Within PET-MAD-S 1.6 (machine-learned potential), Ga₃YN₄ in P4̄3m, no. 215 (lattice fixed to that of Ga₃InN₄) is found to have a longitudinal speed of sound in a polycrystal of 6.801 km/s, a transverse speed of sound in a polycrystal of 3.224 km/s and an elastic Debye temperature of 467.1 K.
BiSeI in Pnma (+0.8% uniaxial strain along [010]) was studied in PBE+D3(BJ), where its electron effective mass equals 0.27 electron masses.
Within LDA, HfZrN₂ in P6̄m2, no. 187 is found to have a density of states within about 0.2 eV of the Fermi level of 0.253 states/eV per atom.
Sr₂F₃Cl in R3m, no. 160 was studied in PBEsol, where its elastic constant C33 equals 63.11 GPa, its elastic constant C44 equals 12.68 GPa, its Poisson's ratio (Hill average) equals 0.314, its longitudinal speed of sound in a polycrystal equals 4.281 km/s, its transverse speed of sound in a polycrystal equals 2.231 km/s and its elastic Debye temperature equals 275.8 K.
Within CHGNet 0.3.0 (machine-learned potential), chalcopyrite MgSiN₂ ((001) biaxial strain, ε = -1.2%) is found to have a volume of 10.7 Å³ per atom.
LiAgCl₂ in I4₁/amd, no. 141 was studied in LDA, where its hole mass (harmonic mean over directions) equals 0.597 m_e.
Within vdW-DF-C09, simple cubic Ge in Pm-3m is found to have a density of states within about 0.4 eV of the Fermi level of 0.469 states/eV per atom and a highest zone-centre vibration of the computed cell of 111.4 cm⁻¹.
CsTiTeSe in Pmm2, no. 25 was studied in LDA, where its density of states within about 0.2 eV of the Fermi level equals 0.810 states/eV per atom, its mean Fermi velocity equals 1.293 10⁵ m/s, its spin polarisation near the Fermi level equals 87.66 % and its largest spin moment on one atom equals 0.769 μB.
InAl₂N₃ in Cmc2₁, no. 36 was studied in PBE0@PBE, where its computed band gap equals 4.14 eV.
In experiments on unstrained GaN (2H, P63mc), the band gap is 3.39 eV (direct). GaN (lattice fixed to that of AlN) was studied in r²SCAN, where its computed band gap equals 3.13 eV.
Within RPBE+D3+SOC, a sheet of SnSSe (+1% biaxial strain in its plane) is found to have a computed smallest direct gap of 1.493 eV.
Within r²SCAN, MgGeZnO₃ in P3m1, no. 156 (lattice fixed to that of MgCdZnO₃) is found to have a hole mass (harmonic mean over directions) of 4.698 m_e.
InGa₃Al₂N₆ in P3m1, no. 156 ((0001) biaxial strain, ε = -0.75%) was studied in PBEsol, where its electron effective mass equals 0.21 electron masses.
NbWMoSi6 in Imm2 was studied in MS2, where its density of states within about 0.2 eV of the Fermi level equals 0.245 states/eV per atom.
MnTl2V2O8 in P4bm was studied in PBE+U, where its volume equals 17.7 Å³ per atom.
Experiment gives MnPd2Sb (Fm-3m) a volume of 16.57 Å³/atom (diffraction). Heusler MnPd₂Sb was studied in SevenNet-l3i5 (machine-learned potential), where its volume equals 16.9 Å³ per atom.
Experimentally, PbF2 (Fm-3m) has a highest zone-centre phonon of 257 cm⁻¹ (300 K, Raman scattering). fluorite-type PbF₂ was studied in PBEsol (remark: without LO-TO splitting), where its highest zone-center phonon equals 249 cm⁻¹.
CoRuNi2Ge4 in Pm was studied in PBEsol, where its volume equals 13.4 Å³ per atom.
As measured, SrS (Fm-3m) has a band gap of 4.3 eV (rock salt, indirect). B1 SrS was studied in GW (G0W0 from LDA), where its computed band gap equals 4.13 eV.
V3GaO6 in R3 was studied in MACE-MPA-0 (machine-learned potential) (remark: doubtful), where its lowest optical phonon at the zone centre (negative if imaginary) equals 42.45 cm⁻¹.
Lu₂CH₂ in I4̄m2, no. 119 (lattice fixed to that of Y₂CH₂) was studied in mBJ, where its electron effective mass equals 2.08 electron masses.
Within PBE, Sr2ZrSnO6 in C2/m (-0.75% biaxial strain in the (001) plane) is found to have an energy relative to the unstrained cell of 1.481 meV/atom and a mean in-plane stress, positive in tension of -1.975 GPa.
InB₃P₄ in P4̄3m, no. 215 was studied in PET-OMAD-S (machine-learned potential), where its Vickers hardness (empirical estimate) equals 10.68 GPa, its longitudinal speed of sound in a polycrystal equals 7.553 km/s, its transverse speed of sound in a polycrystal equals 4.285 km/s and its elastic Debye temperature equals 580.2 K.
Within PET-OMat-S (machine-learned potential), Si₈C₇Ge in Pm, no. 6 ((100) biaxial strain, ε = -1%) is found to have a volume of 11.4 Å³ per atom.
BaSrV2O6 in P-6m2 was studied in LDA, where its density of states within about 0.2 eV of the Fermi level equals 0.481 states/eV per atom, its spin polarisation near the Fermi level equals 77.12 % and its largest spin moment on one atom equals 0.253 μB.
Within PBE+D3(BJ), CdI2-type HfSe₂ (-1.6% axial strain in the [112̄0] direction) is found to have an energy relative to the unstrained cell of 2.330 meV/atom and a uniaxial stress, positive in tension of -1.908 GPa.
Within rVV10, GeIn₃SbSe₇ in P3m1, no. 156 ((0001) biaxial strain, ε = -2.25%) is found to have a lattice constant a of 3.985 Å, a lattice constant c of 22.58 Å, a density of 5.839 g/cm³, a mean distance to the nearest neighbour of 2.770 Å, a shortest distance from Ge to its first shell of neighbours of 2.832 Å and a longest distance from Ge to its first shell of neighbours of 2.850 Å.
Experimentally, unstrained InS (Pnnm) has a band gap of 1.9 eV (single crystal, 300 K, optical measurements). Within HSE06, InS in C2/m, no. 12 ((010) biaxial strain, ε = +3%) is found to have a computed band gap of 1.21 eV.
Y2PdInGe4 in P4/mmm (on the lattice of Y2PdInSn4) was studied in PBE, where its computed band gap equals 0.00 eV.
Within PBE+D3(BJ), an isolated sheet of SnS₂ is found to have an electron affinity of 5.17 eV.
CoMn in R-3m was studied in MEAM (force field), where its volume equals 11.5 Å³ per atom.
Mn₃Fe₅ in Cmm2, no. 35 (strained +6.75% in shear between [100] and [001]) was studied in PBEsol, where its magnetic moment equals 1.63 μB per atom.